Calculated properties

Formula	Space group	Case	expt.	Functional	Remark	Result
wurtzite-derived Mg2PN3	-	uniaxially strained by +2.4% along [010]	unstrained Mg2PN3 (Cmc21): band gap = 5.0 eV (powder, diffuse reflectance)	HSE06	-	calculated bandgap energy 4.98 eV
In3Al3P2As4	P3m1, trigonal	(0001) in-plane biaxial strain of +1.5%, no out-of-plane cell relaxation	-	HSE06	-	calculated direct band gap 1.254 eV; harmonic average of the effective mass of holes over crystal directions 0.216 m₀; strain energy 5.648 meV/atom; mean biaxial stress (tension positive) 2.405 GPa
La4Ti3O12	R-3, rhombohedral	at 6 GPa	La4Ti3O12 (R-3) at ambient pressure: band gap = 3.95 eV (powder, diffuse reflectance onset)	SOGGA11	-	calculated direct band gap 3.144 eV
BaPbCu2Se2F2	P4mm, tetragonal	-	-	HSE06	doubtful: it includes the strain energy of another functional's geometry	E_f -1.68 eV per atom
TiFe3Al2	P4/mmm, tetragonal	-	-	r2SCAN	-	magnetic moment per atom 0.37 μB per atom
ZrNbMnFe	F-43m, cubic	-	-	r2SCAN	-	lowest optical-branch frequency at the BZ center (negative for an imaginary mode) 218.5 cm^-1
Ta3MoN2	P3m1, trigonal	(0001) plane strained biaxially by +1.5%	-	PBEsol+DMFT	-	largest long-lived d-shell local moment in the paramagnetic state 0.126 Bohr magnetons; maximum short-time (τ = 0) d-shell moment 1.778 Bohr magnetons; mass enhancement m*/m 1.059
TiNi4Ge5	P4/mmm, tetragonal	-	-	PBEsol	-	average volume per atom 13.1 Å³/atom
FePd3Cu	Cmcm, orthorhombic	-	-	r2SCAN	-	DOS within ~0.2 eV of EF 0.453 states/eV per atom; electron spin polarization in an energy window around EF -41.76 %; maximum local spin moment 3.516 Bohr magnetons
Nb2AlMo	Fm-3m	-	-	RPA@r2SCAN	doubtful: it includes the strain energy of another functional's geometry	E_f -0.10 eV per atom
Zr4Ni5Au3Sn4	P-43m, cubic	-	-	LDA	doubtful: it includes the strain energy of another functional's geometry	E_f -0.38 eV per atom
ordered MgSn0.5Si0.5As2	I-4, tetragonal	(100) in-plane biaxial strain of +2%, no out-of-plane cell relaxation	-	GLLB-SC	-	harmonic average of the effective mass of holes over crystal directions 0.282 m₀
ordered WS0.75Se1.25	Pm, monoclinic	(001) plane strained biaxially by +0.8%	-	MS2	-	calculated direct band gap 1.369 eV
Ag2ZnSnSTe3	Cm, monoclinic	(001) in-plane biaxial strain of +2%, no out-of-plane cell relaxation	-	r2SCAN	-	strain energy 6.772 meV/atom; mean biaxial stress (tension positive) 1.805 GPa
Zr2Mo2C3	R-3m, rhombohedral	-	-	PBEsol	-	E_f -0.31 eV per atom
AgGe2P3	Imm2	-	-	LDA	-	lowest optical-branch frequency at the BZ center (negative for an imaginary mode) 49.71 cm^-1